Computed values

K<sub>3</sub>AuO (Pm-3m), (001) plane strained biaxially by -0.5%
functional: DFT (PBEsol)
bulk elastic modulus: 22 GPa

WRu<sub>2</sub>Al (Fm-3m)
functional: MACE-MPA-0 (machine-learned potential)
bulk elastic modulus: 300 GPa

Cd4TeS3 (Cm)
functional: DFT (PBEsol)
bulk elastic modulus: 54 GPa

Zr<sub>2</sub>CN (P4/mmm)
functional: DFT (PBEsol)
bulk elastic modulus: 254 GPa

B2 AgCd
functional: DFT-LDA
bulk elastic modulus: 115 GPa

half-Heusler YAuPb
functional: PET-OMAD-S (machine-learned potential)
bulk elastic modulus: 75 GPa

CdHgS2 (P-4m2)
functional: DFT (PBEsol)
bulk elastic modulus: 61 GPa

ScAlGaN<sub>3</sub> (P3m1)
functional: DFT (PBEsol)
bulk elastic modulus: 232 GPa

NbRu2Al (P4/mmm)
functional: SevenNet-0 (machine-learned potential)
bulk elastic modulus: 221 GPa

Li3Sb (Fm-3m)
functional: DFT (PBEsol)
bulk elastic modulus: 34 GPa

SiGe (P-6m2), (0001) plane strained biaxially by +2.4%
functional: DFT (PBEsol)
bulk elastic modulus: 67 GPa

zinc-blende CdS (F-43m), (111) plane strained biaxially by -1.5%
functional: DFT (PBEsol)
bulk elastic modulus: 66 GPa
experimental value: unstrained CdS (P63mc): bulk modulus = 62 GPa

Cd<sub>4</sub>Se<sub>3</sub>S (P-43m)
functional: DFT (PBEsol)
bulk elastic modulus: 54 GPa

LiMgPdSn (F-43m)
functional: DFT (PBEsol)
bulk elastic modulus: 84 GPa

BaSrCl4 (P4/mmm)
functional: PET-OMAD-S (machine-learned potential)
bulk elastic modulus: 36 GPa

antifluorite Na<sub>2</sub>S
functional: DFT (PBEsol)
bulk elastic modulus: 30 GPa
experimental value: bulk modulus = 49.4 GPa (antifluorite)

Sc2InN3 (I4/mmm), +1.2% uniaxial strain along [001]
functional: DFT (PBEsol)
bulk elastic modulus: 193 GPa

TaAl<sub>2</sub>B<sub>6</sub> (R-3m)
functional: PET-OMAD-S (machine-learned potential)
bulk elastic modulus: 215 GPa

rock-salt MgS (Fm-3m), +1.5% uniaxial strain along [110]
functional: DFT (PBEsol)
bulk elastic modulus: 76 GPa
experimental value: MgS (Fm-3m): bulk modulus = 78.9 GPa (powder, high-pressure equation of state)

PtRhCu<sub>6</sub> (P-6m2)
functional: DFT (PBEsol)
bulk elastic modulus: 195 GPa

CsRb<sub>3</sub>F<sub>4</sub> (Pm-3m)
functional: DFT-LDA
bulk elastic modulus: 37 GPa

MgZnO<sub>2</sub> (P-6m2), uniaxially strained by +1% along [1-100]
functional: DFT (PBEsol)
bulk elastic modulus: 142 GPa

MgHgSe<sub>2</sub> (P-4m2)
functional: DFT (PBEsol)
bulk elastic modulus: 49 GPa

BaPb<sub>2</sub>P<sub>2</sub> (P-3m1)
functional: DFT-LDA
bulk elastic modulus: 43 GPa